With DFT (LDA), we obtain for CrTaNbC₃ (P3m1) an atomic volume of 10.0 Å^3/atom.
Calculations on Ba₂TiTaO₆ (P4/mmm) (-1.5% biaxial strain in the (001) plane) with DFT-PBE yield a lattice strain perpendicular to the (001) planes of 1.051 %.
With rigid-ion Morse (force field), we obtain for rock-salt strontium oxide (-1% uniaxial strain along [001]) an atomic volume of 16.9 Å^3/atom. Experiment gives unstrained SrO (Fm-3m) a volume of 14.99 Å³/atom (diffraction).
With PET-OMat-S (machine-learned potential), we obtain for TiIrAl (P3m1) a C44 of 54.20 GPa, a ν (Hill average) of 0.301, a longitudinal wave velocity of the polycrystalline aggregate of 4.874 km/s, a shear sound speed (polycrystalline) of 2.603 km/s and a θ_D^el of 348.4 K.
With DFT-PBE, we obtain for α-sodium hydroxide (-1% uniaxial strain along [100]) (remark: doubtful) a harmonic mean of the directional hole effective masses of 2.228 mₑ.
With PBE+D3(BJ), we obtain for cesium silver indium chloride (Cs₂AgInCl₆) (Fm3̄m) (on the lattice of Cs2AgInBr6) an electron effective mass of 0.28 mₑ.
Calculations on Mg4SeTe3 (P-4m2) with MACE-MPA-0 (machine-learned potential) yield an atomic volume of 32.3 Å^3/atom.
Calculations on ordered VSe₀.₅S₀.₅ (C2/m) (-0.75% uniaxial strain along [010]) with DFT-PBEsol yield an atomic volume of 14.0 Å^3/atom.